Simulation summary

1. TiTeHBr (R3m), same cell size and shape as ZrTeHBr: r²SCAN+D3(BJ) (remark: without LO-TO splitting) highest Γ-point phonon frequency 861 cm-1
2. BaSn₂Ge₂ (I4/mmm): PBEsol (remark: without LO-TO splitting) highest Γ-point phonon frequency 143 cm-1
3. La2BiO2 (I4/mmm), +3.38% shear strain between [001] and [100]: r2SCAN (remark: without LO-TO splitting) highest Γ-point phonon frequency 432 cm-1
4. Sr₂TeBr₂ (R3̄m), ε_[0001] = +1.5%, uniaxial: rev-vdW-DF2 (remark: without LO-TO splitting) highest Γ-point phonon frequency 159 cm-1
5. hcp Au (P63/mmc): HSE06 (remark: without LO-TO splitting) highest Γ-point phonon frequency 138 cm-1
6. GdVO4 (I41/a): PBEsol (remark: without LO-TO splitting) highest Γ-point phonon frequency 830 cm-1; vs expt.: highest zone-centre phonon 830 cm⁻¹ (Raman)
7. Cu₃Sn (P6₃/mmc), under biaxial strain of -1.5% in the (112̄0) plane: HSE06 (remark: without LO-TO splitting) highest Γ-point phonon frequency 215 cm-1
8. SrMg₂Bi₂ (P3̄m1): r2SCAN (remark: without LO-TO splitting) highest Γ-point phonon frequency 234 cm-1
9. MoGaO₄ (Cmmm): LDA (remark: without LO-TO splitting) highest Γ-point phonon frequency 836 cm-1
10. TaIrTiAl (F4̄3m): MACE-MPA-0 (machine-learned potential) (remark: not the ground state; without LO-TO splitting) highest Γ-point phonon frequency 287 cm-1
11. Pd4Se (P-421c), -2% biaxial strain in the (001) plane: PBEsol (remark: without LO-TO splitting) highest Γ-point phonon frequency 239 cm-1
12. zinc-blende SrO (F-43m): LDA (remark: without LO-TO splitting) highest Γ-point phonon frequency 346 cm-1; vs expt.: SrO (Fm-3m): highest zone-centre phonon 224 cm⁻¹
13. SrPtGe3 (I4mm), +3.6% uniaxial strain along [001], other dimensions held: PBEsol (remark: without LO-TO splitting) highest Γ-point phonon frequency 212 cm-1
14. Ag2Ga2S3Te (C2), +0.75% biaxial strain in the (010) plane: HSE06 (remark: without LO-TO splitting) highest Γ-point phonon frequency 342 cm-1
15. Sc₃NiAu₂ (P4/mmm): PBEsol (remark: without LO-TO splitting) highest Γ-point phonon frequency 260 cm-1
16. sulfur (Cmcm), at 4 GPa: LDA (remark: without LO-TO splitting) highest Γ-point phonon frequency 718 cm-1; vs expt.: S (Fddd) at ambient pressure: highest zone-centre phonon 476.8 cm⁻¹ (vibrational spectroscopy below 20 K)